Simulation summary

B2 ScCu in Pm-3m, compare: mixture by DFT (LDA) => volume in LDA 15.87 Å³ per atom, formation energy in LDA -0.278 eV per atom [lab value: volume 17.26 Å³/atom (diffraction)]